Simulation summary

When Bi at the Te position in Ga2 Se1 Te2 [#8] (1 in every 14 substituted) is calculated with SOGGA, the calculated largest spacing between adjacent energy levels near the Fermi level is 0.778 eV and the calculated gap between the highest occupied and lowest unoccupied levels is 0.000 eV. In the lab, undoped Ga2 Se1 Te2 (defect zincblende with ordered vacancy planes, F-43m) shows a band gap of 1.22 eV (optical transmission and reflectance).

We ran PBEsol on a (010) slab of S2 Sr1 [#15] (6.7 Å thick layer) and found that its surface energy is 0.78 J m-2.

When an atomically thin sheet of Mn1 Ni2 S6 [#12] (1 layer thick) is calculated with PBEsol+DMFT, the largest paramagnetic-state d-shell local moment at long times is 3.106 Bohr magnetons and the maximum equal-time d-shell moment is 3.350 Bohr magnetons.

We ran HSE12 on the (100) surface of Mg2MnSe3 [Imm2] (6.3 Å film) (remark: not the ground state) and found that its net spin moment is 0.83 Bohr magnetons per atom.